Simulation summary

We ran PET-MAD-S 1.6 (machine-learned potential) on HgS (space group No. 186) (at a pressure of 12 GPa) and found that its V/N is 22.4 Å^3/atom. As measured, HgS (F-43m) at ambient pressure has a volume of 25.05 Å³/atom (diffraction).

We ran PBEsol on TaNbN2 (space group P-6) and found that its ΔHf is -1.37 eV atom⁻¹.

When Re3WSe2Te6 (space group No. 156) is calculated with rVV10, the D(E) averaged from about 0.4 eV below to about 0.4 eV above EF is 0.628 states/eV per atom, the spin polarization around the Fermi energy is 19.19 % and the largest local spin magnetic moment μ_spin is 0.629 μB.

We ran SevenNet-l3i5 (machine-learned potential) on BiAl10InBa10 (space group No. 25) (+1.6% (001) biaxial strain) and found that its V/N is 33.6 Å^3/atom.

We ran GFN1-xTB (tight binding) on GaAs (space group No. 194) (with the lattice vectors of AlAs) (remark: doubtful: it relaxed to a cell whose proportions differ from the given one's by over 8%) and found that its wavenumber of the lowest-lying optical phonon at the Brillouin zone centre (negative if imaginary) is 120.0 cm⁻¹.

When PbRbBr2I (space group No. 123) is calculated with PET-OMAD-S (machine-learned potential), the ΔHf is -1.23 eV atom⁻¹.

When WS2 (space group No. 194) (+1.2% (0001) biaxial strain) is calculated with GW (G0W0 from PBE), the computed band gap Eg is 1.40 eV. Experiment gives unstrained WS2 (P63/mmc) a band gap of 1.3 eV (approximate).

We ran PBEsol on BaSrRu2O6 (space group Amm2) (+1.2% biaxial strain in the (001) plane) and found that its largest Sr–ligand distance in the first coordination shell is 2.615 Å and its lattice strain perpendicular to the (001) planes is -1.155 %.